First-principles data

Cs2AuAs (cesium gold arsenide) (Cmcm, #63) was studied in r2SCAN meta-GGA, where its bulk modulus equals 18 GPa. Within PET-OMat-S (machine-learned potential), Ti3Ru intermetallic (Fm-3m, #225) is found to have a bulk modulus of 133 GPa. Within PET-OMat-S (machine-learned potential), CaAu2Al (Pnma) is found to have a bulk modulus of 70 GPa. Within MACE-MPA-0 (machine-learned potential), BaSr2Al2SnO9 (P-3m1, #164) is found to have a bulk modulus of 148 GPa. When BaSi2 (Pnma) is measured, the bulk modulus is 27.94 GPa (powder, high-pressure X-ray diffraction). Within PET-MAD-S 1.6 (machine-learned potential), trigonal barium disilicide (P-3m1, #164) is found to have a bulk modulus of 49 GPa. Ta5W4 intermetallic (I4/mmm, #139) was studied in EAM (force field), where its bulk modulus equals 236 GPa. Y2VAsO8 (I-4m2, #119) was studied in HSE06 hybrid DFT, where its bulk modulus equals 137 GPa. Mn2Cr6Co intermetallic (Immm, #71) was studied in MACE-MPA-0 (machine-learned potential), where its bulk modulus equals 135 GPa. Within SevenNet-l3i5+D3(BJ) (machine-learned potential), Ba3Sr3TiO8 (barium strontium titanium oxide) (C2/m, #12) is found to have a bulk modulus of 82 GPa. Within EAM (force field), TaW3Mo2 intermetallic (P4/mmm, #123) is found to have a bulk modulus of 265 GPa. Within DFT (PBEsol), Ta2Co5NiAl4 intermetallic (I4/mmm, #139) is found to have a bulk modulus of 207 GPa. CoPd3Ni4 intermetallic (I4/mmm, #139) was studied in DFT (PBEsol), where its bulk modulus equals 215 GPa. MnFeCo2 intermetallic (I-4m2, #119) was studied in DFT (PBEsol) (remark: doubtful), where its bulk modulus equals 197 GPa. Within MACE-MPA-0 (machine-learned potential), Ni3Ge2 (nickel germanide) (Pmma, #51) is found to have a bulk modulus of 149 GPa. Within PET-OMAD-S (machine-learned potential), ZrTaCSn (P-3m1, #164) is found to have a bulk modulus of 147 GPa. Within SevenNet-0 (machine-learned potential), Hf2VN2 (hafnium vanadium nitride) (C2/m, #12) is found to have a bulk modulus of 193 GPa.